{"compound": "Mn₂FeIr", "space_group": "P3₁21", "method": "DFT-r2SCAN", "bulk modulus [GPa]": 145}
{"compound": "Cr₂NbN₂", "space_group": "C2/m", "method": "r2SCAN+rVV10", "maximum local magnetic moment [Bohr magnetons]": 2.00, "net magnetization [T]": 0.00, "abs((N_↑ − N_↓)/(N_↑ + N_↓)) at E_F [%]": 0.00, "energy of the lowest non-ferromagnetic order relative to the ferromagnetic state [meV per magnetic atom]": -140.2}
{"compound": "NdCoSi", "space_group": "I4₁md", "method": "DFT-r2SCAN", "heat of formation [eV/atom]": -0.51}
{"compound": "ThHf₂Fe₉", "space_group": "R3m", "method": "DFT-r2SCAN", "μ_0M (r2SCAN) [T]": 1.29, "self-consistent r2SCAN anisotropy field [T]": 15.4, "upper bound on (BH)_max from self-consistent r2SCAN [kJ/m³]": 329, "self-consistent r2SCAN magnetic hardness parameter": 2.45}
{"compound": "Sr₂La₂O₅", "space_group": "Cmce", "method": "DFT-HSE06", "net magnetization [Bohr magnetons per atom]": 0.00}
{"compound": "FeNi2Bi", "space_group": "Pmna", "method": "r2SCAN+rVV10", "maximum local magnetic moment [Bohr magnetons]": 3.17, "net magnetization [T]": 0.71, "abs((N_↑ − N_↓)/(N_↑ + N_↓)) at E_F [%]": 39, "energy of the lowest non-ferromagnetic order relative to the ferromagnetic state [meV per magnetic atom]": 16}
{"compound": "UMnIrSn", "space_group": "F-43m", "system": "NM calculation", "method": "DFT-r2SCAN", "mean atomic volume [Å^3/atom]": 17.6}
{"compound": "Ti2Ni3As4", "space_group": "Pm", "method": "r2SCAN+rVV10", "ρ [g/cm3]": 7.24, "E_compound − E_competing phases [meV per atom]": 51, "cohesion energy [eV/atom]": 4.72, "electronic density of states at the Fermi level N(E_F) [per eV per atom]": 0.54}
{"compound": "NaCdBi", "space_group": "P6₃mc", "method": "r2SCAN+rVV10", "heat of formation [eV/atom]": -0.33}
{"compound": "La2O3", "space_group": "Pnma", "method": "DFT-r2SCAN", "ρ [g/cm3]": 6.83, "E_compound − E_competing phases [meV per atom]": 75, "cohesion energy [eV/atom]": 6.88, "measured": "La2O3 (P-3m1): density 6.58 g/cm³, cohesive energy 7.052 eV per atom (heats of formation)"}
{"compound": "Ti2Cu3Al", "space_group": "P63/mmc", "system": "(21-30) surface", "method": "DFT-r2SCAN", "work function Φ [eV]": 4.07}
{"compound": "MoMnGe", "space_group": "Pnma", "method": "DFT-PBEsol", "maximum local magnetic moment [Bohr magnetons]": 1.96, "net magnetization [T]": 0.00, "abs((N_↑ − N_↓)/(N_↑ + N_↓)) at E_F [%]": 0.00, "energy of the lowest non-ferromagnetic order relative to the ferromagnetic state [meV per magnetic atom]": -7}
{"compound": "LiBe₃BO₅", "space_group": "P2₁", "system": "ion: Li, by: vacancy, directions: 1", "method": "a learned potential (on structures that it relaxed and DFT didn't)", "E_m(V_Li) along the lowest-barrier path (MLIP) [eV]": 2.29}
{"compound": "Cu3ZnO4", "space_group": "P-1", "method": "DFT-r2SCAN", "maximum local magnetic moment [Bohr magnetons]": 0.59, "net magnetization [T]": 0.00, "energy of the lowest non-ferromagnetic order relative to the ferromagnetic state [meV per magnetic atom]": -55}
{"compound": "CoNiAs", "space_group": "Cmcm", "method": "DFT-r2SCAN", "mean atomic volume [Å^3/atom]": 12.2}
{"compound": "Sm₂Zr₃Ge₄", "space_group": "P2₁/c", "method": "DFT-r2SCAN", "ρ [g/cm3]": 7.44, "E_compound − E_competing phases [meV per atom]": -35, "electronic density of states at the Fermi level N(E_F) [per eV per atom]": 0.62}
{"compound": "MgSiO₃", "space_group": "Cc", "method": "DFT-r2SCAN", "clamped-ion permittivity ε_∞ computed with the r2SCAN functional": 2.35, "measured": "MgSiO3 (Pbca): electronic permittivity 2.76 (along a, 60 K, polarised infrared reflectance)"}
{"compound": "Hf₂TiO₆", "space_group": "C2/c", "system": "NM calculation", "method": "DFT-r2SCAN", "ρ [g/cm3]": 8.60, "cohesion energy [eV/atom]": 7.44}
{"compound": "Ba₄Be₄Si₁₉", "space_group": "I-43m", "system": "(111) facet", "method": "DFT-r2SCAN", "remark": "may be polar", "surface energy σ [J/m²]": 1.22}
{"compound": "CaMgAg2Bi2", "space_group": "P21/m", "system": "(111) surface", "method": "r2SCAN+rVV10", "surface energy σ [J/m²]": 0.68}
{"compound": "Ti₂W₃Pt", "space_group": "P4/mmm", "method": "DFT-r2SCAN", "theoretical band gap E_g [eV]": 0.00}
{"compound": "KCu2Cl4F", "space_group": "P21/m", "method": "DFT-r2SCAN", "mean atomic volume [Å^3/atom]": 21.4}
{"compound": "CsRb2As", "space_group": "Fm-3m", "method": "DFT-r2SCAN", "ρ [g/cm3]": 4.02, "E_compound − E_competing phases [meV per atom]": 12, "cohesion energy [eV/atom]": 1.66}
{"compound": "VAl₃C₃", "space_group": "R3m", "method": "DFT-PBEsol", "ρ [g/cm3]": 3.49, "E_compound − E_competing phases [meV per atom]": 273, "electronic density of states at the Fermi level N(E_F) [per eV per atom]": 0.52}